Calculated properties

PBEsol gives ZrAuGe2 in P4/nmm a stiffness matrix element C33 of 180.5 GPa, a stiffness matrix element C44 of 63.74 GPa, a Poisson's ratio (Voigt–Reuss–Hill average) of 0.307, an aggregate compressional wave velocity V_P of 4.506 km/s, an aggregate shear-wave velocity V_S of 2.377 km/s and a Debye temperature (elastic) of 303.8 K.

PBEsol predicts that SrPdCl4 in I4/mcm has a stiffness matrix element C33 of 67.86 GPa, a stiffness matrix element C44 of 12.59 GPa, a maximum phonon frequency at Γ (simulation cell) of 318.3 cm⁻¹, a Poisson's ratio (Voigt–Reuss–Hill average) of 0.343, an aggregate compressional wave velocity V_P of 3.938 km/s and an aggregate shear-wave velocity V_S of 1.923 km/s.

PBEsol predicts that Sr2ZnS2F2 in P-4m2 has a stiffness matrix element C33 of 89.24 GPa, a stiffness matrix element C44 of 42.14 GPa, a Poisson's ratio (Voigt–Reuss–Hill average) of 0.264, an aggregate compressional wave velocity V_P of 5.110 km/s, an aggregate shear-wave velocity V_S of 2.895 km/s and a Debye temperature (elastic) of 362.0 K.

rVV10 gives In2Bi2Te5 in P-3m1 a stiffness matrix element C33 of 46.24 GPa, a stiffness matrix element C44 of 13.41 GPa and a Poisson's ratio (Voigt–Reuss–Hill average) of 0.344.

HSE06 gives CaAuCuSi2 in I-4m2 a stiffness matrix element C33 of 192.2 GPa, a stiffness matrix element C44 of 59.49 GPa, a Poisson's ratio (Voigt–Reuss–Hill average) of 0.286, an aggregate compressional wave velocity V_P of 4.932 km/s, an aggregate shear-wave velocity V_S of 2.699 km/s and a Debye temperature (elastic) of 344.5 K.

PBEsol gives LuLaC2 in R-3m a stiffness matrix element C33 of 166.8 GPa, a stiffness matrix element C44 of 15.51 GPa, an isotropically averaged Drude plasma energy of 4.548 eV, a ħω_p,ab of 4.477 eV, an intraband plasma energy for polarisation parallel to the c axis of 4.685 eV and a bulk resistivity × MFP, directional mean of 8.580 10⁻¹⁶ Ω m².

PBEsol gives VMo2N3 in R32 a stiffness matrix element C33 of 851.3 GPa, a stiffness matrix element C44 of 190.2 GPa, an isotropically averaged Drude plasma energy of 6.101 eV, a ħω_p,ab of 5.781 eV, an intraband plasma energy for polarisation parallel to the c axis of 6.696 eV and a bulk resistivity × MFP, directional mean of 7.013 10⁻¹⁶ Ω m².

LC-ωPBE gives Cu2CaSiSe4 in I-42m a stiffness matrix element C33 of 49.86 GPa, a stiffness matrix element C44 of 24.17 GPa, a Poisson's ratio (Voigt–Reuss–Hill average) of 0.386, an aggregate compressional wave velocity V_P of 4.033 km/s, an aggregate shear-wave velocity V_S of 1.740 km/s and a Debye temperature (elastic) of 206.9 K.

HSE06 gives CsBiSTe in R3m a stiffness matrix element C33 of 55.84 GPa, a stiffness matrix element C44 of 18.20 GPa, a Poisson's ratio (Voigt–Reuss–Hill average) of 0.275, an aggregate compressional wave velocity V_P of 3.017 km/s, an aggregate shear-wave velocity V_S of 1.680 km/s and a Debye temperature (elastic) of 169.5 K.

PBEsol gives CuHg2AlS4 in I-4 a stiffness matrix element C33 of 88.75 GPa, a stiffness matrix element C44 of 33.46 GPa, a Poisson's ratio (Voigt–Reuss–Hill average) of 0.353, an aggregate compressional wave velocity V_P of 4.176 km/s, an aggregate shear-wave velocity V_S of 1.991 km/s and a Debye temperature (elastic) of 240.4 K.

PBEsol predicts that NbTiCN in P-6m2 has a stiffness matrix element C33 of 641.7 GPa, a stiffness matrix element C44 of 154.9 GPa, a Poisson's ratio (Voigt–Reuss–Hill average) of 0.241, an aggregate compressional wave velocity V_P of 8.930 km/s, an aggregate shear-wave velocity V_S of 5.216 km/s and a Debye temperature (elastic) of 784.1 K. When NbTiCN (alloy, Fm-3m) is measured, the Poisson's ratio is 0.22 (sound velocity).

PBEsol gives Hf5Mg in P4/mmm a stiffness matrix element C33 of 83.85 GPa, a stiffness matrix element C44 of 61.94 GPa, a Poisson's ratio (Voigt–Reuss–Hill average) of 0.283, an aggregate compressional wave velocity V_P of 3.438 km/s, an aggregate shear-wave velocity V_S of 1.890 km/s and a Debye temperature (elastic) of 224.8 K.

GFN1-xTB (tight binding) gives AlB4N5 in I-4m2 a stiffness matrix element C33 of 547.4 GPa, a stiffness matrix element C44 of 226.1 GPa, a Poisson's ratio (Voigt–Reuss–Hill average) of 0.201, a Vickers hardness H_V from an empirical formula of 33.59 GPa, an aggregate compressional wave velocity V_P of 13.27 km/s and an aggregate shear-wave velocity V_S of 8.120 km/s.

PBEsol gives CaPd3Au2 in P6/mmm a stiffness matrix element C33 of 277.1 GPa, a stiffness matrix element C44 of 46.58 GPa, an isotropically averaged Drude plasma energy of 4.515 eV, a ħω_p,ab of 3.945 eV, an intraband plasma energy for polarisation parallel to the c axis of 5.478 eV and a bulk resistivity × MFP, directional mean of 14.36 10⁻¹⁶ Ω m².

rVV10 predicts that Hg4SiGe3Te4 in P3m1 has a stiffness matrix element C33 of 24.04 GPa, a stiffness matrix element C44 of 12.81 GPa, a maximum phonon frequency at Γ (simulation cell) of 214.7 cm⁻¹, a formation energy referenced to the P3m1 phases of HgGeTe and HgSiTe of -1.012 meV per atom, a Poisson's ratio (Voigt–Reuss–Hill average) of 0.301 and an aggregate compressional wave velocity V_P of 2.226 km/s.

PBEsol gives LiCuInAlTe4 in I-4 a stiffness matrix element C33 of 56.65 GPa, a stiffness matrix element C44 of 19.49 GPa, a maximum phonon frequency at Γ (simulation cell) of 369.3 cm⁻¹, a formation energy referenced to the I-4 phases of Cu2InAlTe4 and Li2InAlTe4 of 9.177 meV per atom, a Poisson's ratio (Voigt–Reuss–Hill average) of 0.320 and an aggregate compressional wave velocity V_P of 3.449 km/s.

PBEsol gives YCo2NiB in P4/mmm a stiffness matrix element C33 of 354.0 GPa, a stiffness matrix element C44 of 50.98 GPa, a Poisson's ratio (Voigt–Reuss–Hill average) of 0.304, an aggregate compressional wave velocity V_P of 6.143 km/s, an aggregate shear-wave velocity V_S of 3.257 km/s and a Debye temperature (elastic) of 473.3 K.

HSE06 predicts that YZrCu2Ga2 in P-6m2 has a stiffness matrix element C33 of 128.9 GPa, a stiffness matrix element C44 of 57.11 GPa, a Poisson's ratio (Voigt–Reuss–Hill average) of 0.242, an aggregate compressional wave velocity V_P of 5.103 km/s, an aggregate shear-wave velocity V_S of 2.976 km/s and a Debye temperature (elastic) of 374.1 K.

PBEsol predicts that Ca2CdO3 in P-3m1 has a stiffness matrix element C33 of 202.0 GPa, a stiffness matrix element C44 of 58.28 GPa, a Poisson's ratio (Voigt–Reuss–Hill average) of 0.283, an aggregate compressional wave velocity V_P of 6.466 km/s, an aggregate shear-wave velocity V_S of 3.557 km/s and a Debye temperature (elastic) of 497.3 K.

PBEsol gives Ti2Cu2Si2AsP in P4mm a stiffness matrix element C33 of 190.9 GPa, a stiffness matrix element C44 of 90.76 GPa, a Poisson's ratio (Voigt–Reuss–Hill average) of 0.248, an aggregate compressional wave velocity V_P of 6.684 km/s, an aggregate shear-wave velocity V_S of 3.869 km/s and a Debye temperature (elastic) of 534.0 K.

r2SCAN gives ScAgO in P4/nmm a stiffness matrix element C33 of 107.6 GPa, a stiffness matrix element C44 of 14.74 GPa, a Poisson's ratio (Voigt–Reuss–Hill average) of 0.334, an aggregate compressional wave velocity V_P of 4.642 km/s, an aggregate shear-wave velocity V_S of 2.319 km/s and a Debye temperature (elastic) of 309.1 K.

HSE06 gives Hf2InN in P63/mmc a stiffness matrix element C33 of 255.2 GPa, a stiffness matrix element C44 of 105.5 GPa, a Poisson's ratio (Voigt–Reuss–Hill average) of 0.228, an aggregate compressional wave velocity V_P of 4.940 km/s, an aggregate shear-wave velocity V_S of 2.933 km/s and a Debye temperature (elastic) of 377.8 K.

PBEsol gives NaLi2YSb2 in P-3m1 a stiffness matrix element C33 of 66.83 GPa, a stiffness matrix element C44 of 38.78 GPa, a Poisson's ratio (Voigt–Reuss–Hill average) of 0.172, an aggregate compressional wave velocity V_P of 4.411 km/s, an aggregate shear-wave velocity V_S of 2.777 km/s and a Debye temperature (elastic) of 324.3 K.

HSE06 predicts that BaPdSnSi2 in I4mm has a stiffness matrix element C33 of 116.8 GPa, a stiffness matrix element C44 of 46.07 GPa, a Poisson's ratio (Voigt–Reuss–Hill average) of 0.269, an aggregate compressional wave velocity V_P of 4.552 km/s, an aggregate shear-wave velocity V_S of 2.558 km/s and a Debye temperature (elastic) of 301.2 K.